Calculated properties

At the BLYP+D3(BJ) level, ilmenite MgSnO3(0001) (9.5 Å thick layer) shows a calculated direct band gap of 2.932 eV.

According to DFT (PBEsol), In2PBr(100) in #31 (8.3 Å thick layer) has a calculated direct band gap of 0.922 eV.

According to LAK, the (101) surface of Bi2O2Se in I4/mmm (7.5 Å film) has a calculated direct band gap of 2.349 eV.

According to hybrid DFT (HSE06), marcasite-type FeSe2(010) (14.5 Å thick layer) (remark: doubtful) has a calculated direct band gap of 1.002 eV.

Experiment gives bulk Si (diamond, Fd-3m) a smallest direct gap of 3.4 eV (approximate). According to DFT (PBEsol), diamond cubic Si(001) (slab thickness 9.5 Å, H-passivated) has a calculated direct band gap of 1.177 eV.

As measured, bulk CuGaSe2 (I-42d) has a band gap of 1.7 eV (experimental value quoted from Samanta). According to HSE06+D3(BJ), chalcopyrite CuGaSe2(110) in #122 (7.9 Å thick layer) has a calculated direct band gap of 2.185 eV.

As measured, GaTe0.5Se0.5 (alloy, monoclinic, C2/m) has a band gap of 1.8 eV (nanostructure, photoluminescence). At the HSE06@PBE level, a nanosheet of Ga2TeSe in #156 (3 monolayers) shows a calculated direct band gap of 1.233 eV.

According to hybrid DFT (HSE06), Hg2ZnS2Se(11-20) in #156 (6.2 Å thick layer) has a calculated direct band gap of 1.997 eV.

In the lab, ZrO2 (tetragonal, P42/nmc) shows a smallest direct gap of 5.87 eV (film, nanostructure, 5 nm layers in Al2O3 nanolaminate, Al2O3 absorption subtracted, optical transmission and reflection). According to hybrid DFT (HSE06), the (100) surface of ZrO2 in P42/nmc (9.1 Å film) has a calculated direct band gap of 4.515 eV.

As measured, bulk PbTe (rocksalt, Fm-3m) has a smallest direct gap of 0.32 eV (300 K, direct). According to hybrid DFT (HSE06), the (001) surface of rock-salt PbTe in Fm-3m (19.7 Å film) has a calculated direct band gap of 1.547 eV.

At the HSE06@PBE level, a nanosheet of HfNBr in #59 (2 monolayers) shows a calculated direct band gap of 3.352 eV.

According to hybrid DFT (HSE06), the (110) surface of K2BrI in P4/mmm (14.8 Å film) has a calculated direct band gap of 4.300 eV.

Experimentally, MoO3 (orthorhombic alpha-MoO3, Pnma) has a smallest direct gap of 3.2 eV (nanostructure, diffuse reflectance spectroscopy). At the rev-vdW-DF2 level, a sheet of α-MoO3 in Pnma (2 layers) shows a calculated direct band gap of 2.559 eV.

At the DFT (PBEsol) level, WTeO6 in #148 shows a calculated direct band gap of 2.404 eV.

In experiments on BN (hexagonal layered, P63/mmc), the smallest direct gap is 6.36 eV (film, 300 K, photocurrent excitation spectroscopy). According to HSE06@PBE, BN in #187 has a calculated direct band gap of 5.837 eV.

According to DFT (r2SCAN), Cu2SnS3(010) in #9 (5.7 Å thick layer) (remark: doubtful: the gap is so narrow that the bands may be crossed or inverted) has a calculated direct band gap of 0.511 eV.

In the lab, bulk ZrTiO4 (alloy, Pbcn) shows a band gap of 3.65 eV (diffuse reflectance at room temperature). According to AM05, ZrTiO4(010) in #11 (5.8 Å thick layer) has a calculated direct band gap of 3.992 eV.

According to hybrid DFT (HSE06), Al5P2As3(11-20) in #160 (5.9 Å thick layer) has a calculated direct band gap of 1.025 eV.

At the HSE03 level, the (11-20) surface of Pb2SnCd2S5 in R3m (8.0 Å film) shows a calculated direct band gap of 1.844 eV.

Measurements on SiO2 (P42/mnm) find an optical gap of 8.75 eV (single crystal, 290 K, optical absorption threshold). According to WC, low quartz (SiO2) has a calculated direct band gap of 5.930 eV.

At the HSE06@PBE level, a nanosheet of InGaSe2 in #160 (1 monolayer) shows a calculated direct band gap of 2.425 eV.

Measurements on bulk TiO2 (anatase, I41/amd) find a smallest direct gap of 3.5 eV. At the HSEsol level, the (100) surface of baddeleyite-type TiO2 in P21/c (14.1 Å film) shows a calculated direct band gap of 3.703 eV.

At the DFT (PBEsol) level, a (11-20) slab of ScYN2 (thickness ≈ 8 Å) shows a calculated direct band gap of 1.212 eV.

At the DFT-LDA level, Ga3AsN2 in #36 shows a calculated direct band gap of 1.358 eV.

At the PBE+D3 level, the (010) surface of SiCO4 in Cc (11.7 Å film) shows a calculated direct band gap of 3.007 eV.

According to DFT (PBE), Mg2CdZnO4(010) in #8 (6.7 Å thick layer) has a calculated direct band gap of 1.769 eV.

At the SCAN level, a (001) slab of AgCl (thickness ≈ 11 Å) shows a calculated direct band gap of 2.604 eV.

Experiment gives bulk SiC (3C, F-43m) a smallest direct gap of 5.8 eV (X5v-X1c critical point transition, assigned with band calculation, reflectivity). At the HSE06@PBE level, the (10-10) surface of 4H-SiC in P63mc (10.7 Å film, hydrogen-capped) shows a calculated direct band gap of 3.578 eV.

According to DFT-LDA, a nanosheet of MgZnCl4 in #12 (2 monolayers) has a calculated direct band gap of 4.295 eV.

At the DFT-LDA level, a nanosheet of GeSb2Te4 in #160 (1 monolayer) shows a calculated direct band gap of 0.500 eV.

At the revPBE+D3(BJ) level, AlGa5P6(010) in #8 (11.7 Å thick layer) shows a calculated direct band gap of 1.771 eV.

According to HSE06@PBE, a nanosheet of 2H-WTe2 (3 monolayers) has a calculated direct band gap of 1.423 eV.